Simulation summary

| crystal | symmetry | system | theory | remark | result | expt. |
|---|---|---|---|---|---|---|
| Li<sub>2</sub>Cu<sub>2</sub>TeO<sub>6</sub> | C2/m | - | PBEsol | - | density 5.104 g/cm³; mean distance to the nearest neighbour 1.963 Å; lattice constant a 5.698 Å; lattice constant b 8.601 Å; lattice constant c 5.372 Å; β of the conventional cell 115.7 ° | - |
| K2ClBr | R-3m | -1% biaxial strain in the (0001) plane | LDA | - | calculated band gap 4.26 eV | - |
| Mn<sub>6</sub>ZnSnC<sub>2</sub> | P4/mmm | under uniaxial strain of +2.4% in the [100] direction | MACE-MPA-0 (machine-learned potential) | - | energy relative to the unstrained cell 4.298 meV/atom; uniaxial stress, positive in tension 4.745 GPa | - |
| In<sub>3</sub>AlN<sub>2</sub>P<sub>2</sub> | P3m1 | - | PBEsol | - | density 5.115 g/cm³; mean distance to the nearest neighbour 2.233 Å; lattice constant a 3.699 Å; lattice constant c 12.64 Å; mean distance from the In site to its first shell of neighbours 2.203 Å | - |
| InF<sub>3</sub> | Pm-3m | - | vdW-DF-C09 | - | volume 18.2 Å³/atom | InF3 (R-3c): volume = 15.19 Å³/atom (diffraction) |
| Sr<sub>2</sub>AlNbO<sub>6</sub> | P4/mmm | - | PBE | doubtful | electron effective mass 0.42 m_e | - |
| PtNiGe<sub>2</sub> | P2<sub>1</sub>/m | - | PBEsol | - | formation energy -0.45 eV/atom | - |
| In<sub>5</sub>GaP<sub>6</sub> | P3m1 | uniaxial ε_[0001] = +1.5%, ε<sub>⊥</sub> = 0 | HSE06@PBE | - | calculated smallest direct gap 1.147 eV | - |